TaNbCN (Cm) | optB88-vdW | electronic DOS in a window of about ±0.2 eV centered on the Fermi energy: 0.520 states/eV per atom | average band velocity magnitude at EF: 3.350 10⁵ m/s
rhombohedral HfTiCN (#160) | PBEsol | electronic DOS in a window of about ±0.2 eV centered on the Fermi energy: 0.295 states/eV per atom | average band velocity magnitude at EF: 6.640 10⁵ m/s | intraband plasma frequency ωp (isotropic average): 6.154 eV | intraband plasma frequency ωp (E ∥ ab): 6.122 eV | Drude plasma frequency for light polarized along c: 6.218 eV | product of resistivity and electron mean free path, averaged over directions: 9.610 10⁻¹⁶ Ω m²
tetragonal SnCd₂Te₃ (#139) | PBE+rVV10L | electronic DOS in a window of about ±0.2 eV centered on the Fermi energy: 0.281 states/eV per atom
NiAs-type MoN (P63/mmc), +1.5% uniaxial strain along [1-100] | PBE | electronic DOS in a window of about ±0.2 eV centered on the Fermi energy: 0.486 states/eV per atom | average band velocity magnitude at EF: 6.705 10⁵ m/s | strain energy Es: 3.207 meV/atom | uniaxial stress (+ tensile, − compressive): 6.612 GPa
HfWCN (Pmn21), on the lattice of NbWCN | revPBE | electronic DOS in a window of about ±0.2 eV centered on the Fermi energy: 0.615 states/eV per atom
trigonal SnMoSTe₃ (#156) | PBE | electronic DOS in a window of about ±0.2 eV centered on the Fermi energy: 0.379 states/eV per atom
hexagonal LaCrGe₃ (#194), -3% uniaxial strain parallel to [11-20] | vdW-DF-cx | electronic DOS in a window of about ±0.2 eV centered on the Fermi energy: 0.403 states/eV per atom | spin polarization ratio near the Fermi energy: -39.53 % | largest atomic spin magnetic moment: 1.518 μB; vs experiment: unstrained LaCrGe3 (hexagonal BaNiO3-type, P63/mmc): ordered moment 1.25 μB (for Cr)
trigonal ReMoS₂Te₂ (#156), (0001) biaxial strain, ε = +1% | optB88-vdW | electronic DOS in a window of about ±0.2 eV centered on the Fermi energy: 0.592 states/eV per atom | strain energy Es: 1.572 meV/atom | mean in-plane normal stress in the tension-positive convention: 1.216 GPa
GeSiCSn (Cm) | PBE | electronic DOS in a window of about ±0.2 eV centered on the Fermi energy: 0.284 states/eV per atom
CeRu2Si2 (I4/mmm), -3% uniaxial strain along [100] | SCAN (remark: doubtful) | electronic DOS in a window of about ±0.2 eV centered on the Fermi energy: 0.820 states/eV per atom | spin polarization ratio near the Fermi energy: 36.43 %
cubic AgCu₂Sn (#216) | LDA | electronic DOS in a window of about ±0.2 eV centered on the Fermi energy: 0.205 states/eV per atom | average band velocity magnitude at EF: 12.72 10⁵ m/s
hexagonal MnCoGe (#194) | r2SCAN | electronic DOS in a window of about ±0.2 eV centered on the Fermi energy: 0.553 states/eV per atom | spin polarization ratio near the Fermi energy: -9.85 % | largest atomic spin magnetic moment: 3.405 μB; vs experiment: ordered moment 2.4 μB (hexagonal Ni2In-type, for Mn, NMR)
Cu3Ti-type Cu₃Sn, (001) biaxial strain, ε = +3.6% | PBE+D3(BJ) | electronic DOS in a window of about ±0.2 eV centered on the Fermi energy: 0.252 states/eV per atom
trigonal Mn₄Sn₂CN (#164) | PBE | electronic DOS in a window of about ±0.2 eV centered on the Fermi energy: 0.771 states/eV per atom | spin polarization ratio near the Fermi energy: -58.12 % | largest atomic spin magnetic moment: 1.993 μB
trigonal NbGeCSi (#156), same cell size and shape as TiGeCSi | PBEsol | electronic DOS in a window of about ±0.2 eV centered on the Fermi energy: 0.336 states/eV per atom | average band velocity magnitude at EF: 6.022 10⁵ m/s
cubic NbMo (#221) | optB88-vdW | electronic DOS in a window of about ±0.2 eV centered on the Fermi energy: 0.605 states/eV per atom